At the r2SCAN level, BiPbHg in P-6m2 shows a formation energy of 0.07 eV/atom.
At the r2SCAN level, åkermanite (MgCa2Si2O7) shows a formation energy of -3.22 eV/atom. In the lab, MgCa2Si2O7 (P-421m) shows a formation enthalpy of -926.2 kcal/mol (akermanite, 298 K).
According to r2SCAN, AuRa3 in R-3c has a formation energy of -0.40 eV/atom.
At the r2SCAN+rVV10 level, NiLiN in P4/mmm shows a formation energy of -0.16 eV/atom.
According to r2SCAN+rVV10, ferroelectric CsH2PO4 has a formation energy of -2.00 eV/atom. As measured, CsH2PO4 (P21/m) has a formation enthalpy of -374 kcal/mol, or -2.027 eV/atom (298 K).
According to r2SCAN, PbHfB2O6 in R-3 has a formation energy of -2.73 eV/atom.
At the r2SCAN level, NaI in P63/mmc shows a formation energy of -1.43 eV/atom. In experiments on NaI (rock salt (B1), Fm-3m), the formation enthalpy is -287.9 kJ/mol (298 K).
At the r2SCAN level, NaHTe in R3m shows a formation energy of -0.48 eV/atom.
At the r2SCAN level, stannite HgCu2GeS4 in I-42m shows a formation energy of -0.38 eV/atom.
According to r2SCAN+rVV10, CdBa2Cl6 in P-62m has a formation energy of -2.42 eV/atom.
According to PBEsol, Th2Mo2C3 in C2/m has a formation energy of -0.32 eV/atom.
According to vdW-DF-cx, BiTeI in P-3m1 has a formation energy of -0.34 eV/atom. Experimentally, BiTeI (P3m1) has a formation enthalpy of -82.58 kJ/mol (298 K, EMF data of Aliev and Babanly 2008).
According to rev-vdW-DF2, TiGe2OF6 in C2 has a formation energy of -2.57 eV/atom.
According to r2SCAN, AlPdO2 in P63/mmc has a formation energy of -2.23 eV/atom.
At the r2SCAN+rVV10 level, ordered IrTe1.75Se0.25 in P3m1 shows a formation energy of -0.30 eV/atom.
According to r2SCAN, Li2AlO2F in P-3m1 has a formation energy of -3.04 eV/atom.
At the r2SCAN level, IrPdO4 in P2/m shows a formation energy of -0.72 eV/atom.
According to PBEsol, PdH in Fm-3m has a formation energy of -0.16 eV/atom.
At the r2SCAN+rVV10 level, YTeCl in C2/m shows a formation energy of -2.05 eV/atom.
At the r2SCAN level, Zr3AuH2 in P42/mmc shows a formation energy of -0.47 eV/atom.
According to r2SCAN+rVV10, Bi2BaLi2S2 in R-3m has a formation energy of -1.18 eV/atom.
According to rev-vdW-DF2, BeICl in I212121 has a formation energy of -1.05 eV/atom.
According to r2SCAN, WMgP2 in P63/mmc has a formation energy of -0.57 eV/atom.
At the HSE06 level, Bi3KO4I2 in Cm shows a formation energy of -1.17 eV/atom.